Task: estimate the r2SCAN+D4 result for Cr3Si (Pm-3n).
Answer: c33 411 GPa, c44 154 GPa and c66 154 GPa
Experimentally, it has a C44 of 129 GPa.